Computed values

Ge3Si2C in P3m1, +4.5% shear strain between [11-20] and [0001]; GFN1-xTB (tight binding); theoretical band-gap energy: 0.00 eV
orthorhombic FeGaIn in Pmmm, no. 47; LDA; theoretical band-gap energy: 0.00 eV
monoclinic As3Ga4Sb in Cm, no. 8, under uniaxial strain of -1.5% in the [001] direction; HSE06; theoretical band-gap energy: 0.55 eV [observed: GaAs0.75Sb0.25 (alloy, F-43m): band gap 1.08 eV (film, 300 K, photoemission)]
monoclinic S in C2/c, no. 15, +1.5% shear deformation between [010] and [001]; DD-RSH-CAM; theoretical band-gap energy: 3.38 eV [observed: unstrained S (orthorhombic, Fddd): band gap 2.6 eV]
monoclinic C10H8BrN3O2 in P21/m, no. 11, -1% isotropic strain within the (001) plane; GW (G0W0 from r²SCAN); theoretical band-gap energy: 4.83 eV
hexagonal CSV2 in P63/mmc, no. 194; r²SCAN+SOC; theoretical band-gap energy: 0.00 eV
rhombohedral LiO6Ti2Y in R3, no. 146, with the lattice vectors of LiScTi2O6; DD-RSH-CAM; theoretical band-gap energy: 5.96 eV
monoclinic GeN8Si5 in Cc, no. 9; HSE06@PBE; theoretical band-gap energy: 5.75 eV
monoclinic AgCu7O4 in C2/m, no. 12; r2SCAN; theoretical band-gap energy: 0.69 eV
orthorhombic P14SnZn in Pnma, no. 62, under uniaxial strain of -3% in the [010] direction; PBEsol; theoretical band-gap energy: 0.68 eV [observed: unstrained P14SnZn (Pnma): band gap 1.6 eV]
rhombohedral As2Ga4In3P5 in R3m, no. 160, +3% isotropic strain within the (0001) plane; HSE06; theoretical band-gap energy: 0.86 eV
Mg2SSe in I41/amd; r2SCAN; theoretical band-gap energy: 2.92 eV
triclinic MnNaO5P in P-1, no. 2; PBEsol+U; theoretical band-gap energy: 0.93 eV
tetragonal GeHf5Ni4 in P4/mmm, no. 123; vdW-DF3-opt2; theoretical band-gap energy: 0.00 eV
monoclinic F8HfSn2 in C2/m, no. 12, +1.5% isotropic strain within the (001) plane; GW (G0W0 from HSE06); theoretical band-gap energy: 6.97 eV
orthorhombic Ag3Co3Mo2 in Amm2, no. 38, with the lattice vectors of Mo2Ru3Co3; r2SCAN; theoretical band-gap energy: 0.00 eV